Calculated properties

When the (100) surface of ZnAuGe2 [Pmn21] (8.0 Å film) is calculated with DFT-LDA (remark: doubtful: it includes the strain energy of another functional's geometry), the surface energy σ is 0.59 J/m2. We ran DFT (PBEsol) on Ge_Si in AlLaSi [#109] (1 in 10) and found that its substitution energy E_sub is -0.12 eV. We ran HSEsol on a free-standing 2D crystal of HSi3 [#164] (2 layers) and found that its E_vac − E_CBM is 3.57 eV. When CSi3 [#115] is calculated with WC, the N(E) within ~0.4 eV of E_F is 0.125 states/eV per atom. We ran r2SCAN meta-GGA on ordered Si2.5Ge0.5N4 [#6] (remark: doubtful: it includes the strain energy of another functional's geometry) and found that its energy relative to the composition-weighted average of Si3N4 and Ge3N4 in their P63/m forms is 13.43 meV per atom. We ran r2SCAN meta-GGA on Ge2Si [#156] and found that its computed widest gap in the density of states around E_F is 0.396 eV and its computed E_gap (HOMO-LUMO) is 0.396 eV. When the (1 0 0) surface plane of CuO3Sr2 [#71] (5.3 Å film) is calculated with DFT (PBEsol), the N(E) within ~0.2 eV of E_F is 0.287 states/eV per atom. We ran PET-OMAD-S (machine-learned potential) on AlGaIn2Sb4 [#6] and found that its bulk modulus B is 45 GPa. When a neutral Si vacancy in HfSiC2 [R3m] (28-atom cell) is calculated with r2SCAN meta-GGA, the net spin magnetic moment per cell is 2.049 μB and the maximum local spin moment is 0.281 μB. We ran DFT (PBEsol) on the (1 1 0) surface plane of CsCl-type CoHf (6.6 Å film) (remark: not the ground state) and found that its vacuum work function is 4.14 eV. We ran DFT-LDA on the (1 1 0) surface plane of FeHfTi2 [#123] (8.4 Å film) (remark: doubtful) and found that its surface energy σ is 2.01 J/m2. When the (1 1 0) surface plane of AlCuTa2 [#47] (6.9 Å film) is calculated with DFT (PBEsol), the N(E) within ~0.2 eV of E_F is 0.895 states/eV per atom. We ran HSE06 hybrid DFT on the (11-20) surface plane of rosiaite-type O6Sb2Sr (8.0 Å film) and found that its computed band gap is 3.46 eV. Experiment gives bulk O6Sb2Sr (P-31m) a band gap of 5.0 eV (powder, optical). We ran r2SCAN meta-GGA on the (10-10) surface plane of GaGdMg [#189] (6.3 Å film) (remark: doubtful: it includes the strain energy of another functional's geometry) and found that its surface energy σ is 1.27 J/m2. When TiVO4 [P21] is calculated with WC, the N(E) within ~0.4 eV of E_F is 0.408 states/eV per atom, the spin polarization ratio near the Fermi energy is 88.51 % and the maximum local spin moment is 0.938 μB. We ran DFT (PBEsol) on the (0 1 0) surface plane of ordered Si0.75Ge0.25 [#9] (6.7 Å film, hydrogen-capped) and found that its surface energy referenced to the bulk and molecular H2 is 0.182 J/m2. We ran DFT (PBEsol) on the (11-20) surface plane of ordered Mg0.5Zn0.5O [#160] (8.1 Å film) and found that its surface energy σ is 1.24 J/m2. When a free-standing 2D crystal of ordered WSe1.5S0.5 [#8] (2 layers) is calculated with HSE06@PBE, the computed minimum direct energy gap is 1.786 eV. When ordered Ge0.2Si0.8C [#119] is calculated with HSE06@PBE, the computed widest gap in the density of states around E_F is 2.281 eV and the computed E_gap (HOMO-LUMO) is 2.281 eV. We ran PBE+D3(BJ) on Se_Bi (5-fold site) in beta-BiI [#12] (1 in 12) and found that its computed widest gap in the density of states around E_F is 0.550 eV and its computed E_gap (HOMO-LUMO) is 0.000 eV. As measured, BiI (C2/m) has a band gap of 0.12 eV (at 316 K, by angle-resolved photoemission, on a single crystal). When a free-standing 2D crystal of C [#166] (2 layers) is calculated with rev-vdW-DF2, the average nearest-neighbour interatomic distance is 1.423 angstrom, the vertical distance between the top and bottom atoms is 3.577 angstrom and the mean layer spacing is 3.577 angstrom. We ran DFT (PBEsol) on the (1 0 0) surface plane of FeLaSi [#129] (8.1 Å film) (remark: doubtful) and found that its N(E) within ~0.2 eV of E_F is 1.208 states/eV per atom. We ran PET-OMat-S (machine-learned potential) on the (1 0 0) surface plane of LiMnO4P [#82] (4.8 Å film) and found that its surface energy σ is 0.39 J/m2. When the (100) surface of HfZrN2 [Pmmn] (6.3 Å film) is calculated with DFT (PBEsol), the average nearest-neighbour interatomic distance is 2.129 angstrom, the film thickness measured between the outermost atomic centers is 4.651 angstrom and the separation of the closest pair of atoms is 2.063 angstrom.